DFT results

- Pd8As2Se (space group C2/m): r2SCAN imaginary part of the interband dielectric function at 0.5 eV 70, imaginary part of the interband dielectric function at 0.75 eV 51, imaginary part of the interband dielectric function at 1 eV 36, imaginary part of the interband dielectric function at 1.25 eV 30, imaginary part of the interband dielectric function at 1.5 eV 24, imaginary part of the interband dielectric function at 2 eV 14
- P (space group P2/m): r2SCAN r²SCAN energy gap without spin-orbit interaction 0.13 eV; vs experiment: P (black phosphorus (orthorhombic), Cmce): band gap 0.33 eV (4.4 K, scanning tunneling spectroscopy)